Task: estimate the DFT-PBE result for Mg₂Zn₂S₂SeTe (No. 1) (under biaxial strain of -3% in the (001) plane).
Answer: lattice parameter a 6.498 Å, unit-cell edge length b 6.928 Å, unit-cell edge length c 8.549 Å, mass density 3.883 g/cm³, mean nearest-neighbor separation 2.433 Å and smallest first-neighbour distance of zinc 2.332 Å

Q: What does DFT-r2SCAN give for PdAuSn₈ intermetallic (No. 21)?
A: The heat of formation is -0.1 eV atom⁻¹.

Q: What does DFT-r2SCAN give for Ti3WAl8 (Amm2)?
A: The density of states N(E) averaged over approximately E_F ± 0.4 eV is 0.474 states/eV per atom.

Q: What does DFT-PBEsol give for the molybdenum tungsten oxide MoWO₅ (No. 63)?
A: The heat of formation is -1.9 eV atom⁻¹.

Task: estimate the DFT-r2SCAN result for murdochite-type Ni₆MnO₈ (remark: not the ground state).
Answer: calculated energy gap 1.0 eV

Q: What does rev-vdW-DF2 give for SnZnSSe (P-6m2) (at 4 GPa)?
A: The average volume per atom is 25 A^3/atom.

When MgGeN2 (Pna21) is measured, the band gap is 4.28 eV (film, optical transmittance).
Q: What does GW (G0W0@PBE) give for MgGeN₂ (No. 156)?
A: The calculated smallest valence-to-conduction band gap at the same k-point is 1.284 eV.

Task: estimate the DFT (LDA) result for the yttrium scandium tantalum oxide YScTa₂O₈ (No. 5).
Answer: directional harmonic mean hole mass ⟨1/m_h*⟩⁻¹ 2.007 m_0

Q: What does DFT-r2SCAN give for Te (No. 12)?
A: The ⟨v_F⟩ is 5.580 10⁵ m/s.

Task: estimate the EAM (force field) result for Fe₄CoPtNi₄ intermetallic (No. 6).
Answer: minimum optical phonon frequency ω_min at the Γ point (imaginary modes negative) 56.51 cm-1

Measurements on BaSrTi2O6 (alloy, Pm-3m) find a smallest direct gap of 3.96 eV (film, optical transmittance).
Task: estimate the DFT-PBEsol result for the barium strontium titanium oxide BaSrTi₂O₆ (No. 225) (under biaxial strain of -2% in the (111) plane).
Answer: calculated smallest valence-to-conduction band gap at the same k-point 1.742 eV

Q: What does DFT-PBEsol give for NaMgNdHg intermetallic (No. 216) (-1% strain applied along the [001] axis) (remark: not the ground state)?
A: The density of states N(E) averaged over approximately E_F ± 0.2 eV is 2.364 states/eV per atom, the ⟨v_F⟩ is 1.225 10⁵ m/s, the spin polarization around the Fermi energy is 58.38 %, the maximum spin magnetic moment on a single atom is 3.286 μB, the strain energy is 0.165 meV atom⁻¹ and the uniaxial stress σ (positive in tension) is -0.173 GPa.

Task: estimate the MACE-MPA-0 (machine-learned potential) result for Cs₂ClBr (No. 123).
Answer: G_VRH 6.30 GPa, polycrystalline Young's modulus (Hill) 16.47 GPa, C11 31.53 GPa, C12 5.20 GPa, C13 5.51 GPa and C33 31.93 GPa

Q: What does DFT-PBE give for the sodium lithium telluride NaLiTe₂ (No. 194) (under biaxial strain of -0.75% in the (0001) plane)?
A: The average volume per atom is 28 A^3/atom.

Task: estimate the WC result for Cu4InAu3Sn4 (P4mm) (+1.6% biaxial strain in the (001) plane).
Answer: density of states N(E) averaged over approximately E_F ± 0.4 eV 0.333 states/eV per atom

Measurements on unstrained RuAl (Pm-3m) find a volume of 13.39 Å³/atom (diffraction).
Q: What does DFT-PBE give for CsCl-type RuAl (under biaxial strain of +1% in the (111) plane)?
A: The average volume per atom is 14 A^3/atom.

Q: What does DFT-r2SCAN give for YCoPb₅ intermetallic (No. 123)?
A: The calculated energy gap is 0.0 eV.

Task: estimate the r²SCAN+D3(BJ) result for the tantalum tungsten molybdenum selenide TaWMo₂Se₈ (No. 25).
Answer: density of states N(E) averaged over approximately E_F ± 0.4 eV 0.225 states/eV per atom

Q: What does PET-MAD-S 1.6 (machine-learned potential) give for SnGe₅Si₁₀ (No. 1)?
A: The heat of formation is 0.0 eV atom⁻¹.

Q: What does optB88-vdW give for TaNiAl2 (I4/mmm)?
A: The density of states N(E) averaged over approximately E_F ± 0.2 eV is 0.885 states/eV per atom and the ⟨v_F⟩ is 2.545 10⁵ m/s.

Q: What does DFT-PBEsol give for GeSiO₄ (No. 216)?
A: The electron band mass is 0.49 m_0.

Q: What does DFT-PBEsol give for SnGeSeTe (R3m) (+3% biaxial strain in the (0001) plane)?
A: The lattice strain perpendicular to the (0001) planes is -3.105 %.

Task: estimate the PBE+U result for Sr3ZnVO6 (Cc).
Answer: net magnetization 0.1 μB/atom

Q: What does DFT-PBEsol give for rhombohedral Sb (R-3m) (+0.5% uniaxial strain along [11-20]) (remark: doubtful)?
A: The density of states N(E) averaged over approximately E_F ± 0.2 eV is 0.085 states/eV per atom.

When MnPtGa (P63/mmc) is measured, the net moment is 1.1 μB/atom (saturated by a field of about 0.5 T along c, from 2 to 50 K, by magnetometry, on a single crystal).
Q: What does TPSS give for MnPtGa intermetallic (No. 194) (under biaxial strain of -2.4% in the (0001) plane)?
A: The net magnetization is 1.1 μB/atom.

Q: What does DFT (LDA) give for a two-dimensional structure of cobalt chloride CoCl₂?
A: The maximum spin magnetic moment on a single atom is 2.403 μB.

Q: What does DFT (LDA) give for the cobalt nickel silicide CoNi₄Si₁₀ (No. 166) (under biaxial strain of -2.4% in the (0001) plane)?
A: The average volume per atom is 12 A^3/atom.

Q: What does DFT-PBE give for Al3InP4 (Amm2) (+1.5% uniaxial strain along [100])?
A: The minimum optical phonon frequency ω_min at the Γ point (imaginary modes negative) is 68.36 cm-1.

Task: estimate the DFT-PBE result for a two-dimensional structure of TiSSe.
Answer: density of states N(E) averaged over approximately E_F ± 0.2 eV 0.234 states/eV per atom

Task: estimate the GFN1-xTB (tight binding) result for the niobium tungsten sulfide NbW₃S₈ (No. 187).
Answer: K_0 60 GPa

Task: estimate the DFT-PBE result for ScInSiGeO₇ (No. 1) (under biaxial strain of -1.2% in the (001) plane).
Answer: electron band mass 0.44 m_0

Q: What does PET-OMat-S (machine-learned potential) give for SiGe (P-3m1) (-3% uniaxial strain along [0001])?
A: The average volume per atom is 21 A^3/atom.